According to PBEsol, ordered Sc0.8Al0.2N in R-3m (under uniaxial strain of -1.2% in the [0001] direction) has an atomic volume of 10.5 Å³ per atom.

According to SevenNet-l3i5 (machine-learned potential), fluorite-type NiSi2 (+1% (111) biaxial strain) has an atomic volume of 13.5 Å³ per atom. In the lab, unstrained NiSi2 (Fm-3m) shows a volume of 13.17 Å³/atom (diffraction).

According to LDA, CoNiGeSi in Pmc2_1 (under uniaxial strain of -1.5% in the [100] direction) has an atomic volume of 12.0 Å³ per atom.

At the PET-OMAD-S (machine-learned potential) level, CaAl2Ge2 in P-3m1 (+0.8% uniaxial strain along [0001]) shows an atomic volume of 21.3 Å³ per atom. Measurements on unstrained CaAl2Ge2 (P-3m1) find a volume of 21.68 Å³/atom (293 K, diffraction).

According to PET-MAD-S 1.6 (machine-learned potential), WReO6 in P4/mmm (under 5 GPa pressure) has an atomic volume of 13.1 Å³ per atom.

According to r2SCAN, SiC in P6_3/mmc has an atomic volume of 8.3 Å³ per atom. Experimentally, SiC (R3m) has a volume of 10.35 Å³/atom (diffraction).

According to PBEsol, ordered Pb2GeSe2Te0.5S0.5 in Amm2 has an atomic volume of 27.1 Å³ per atom.

According to PET-OMat-S (machine-learned potential), Ru3NiSi4 in Pm (-1.2% (100) biaxial strain) has an atomic volume of 13.1 Å³ per atom.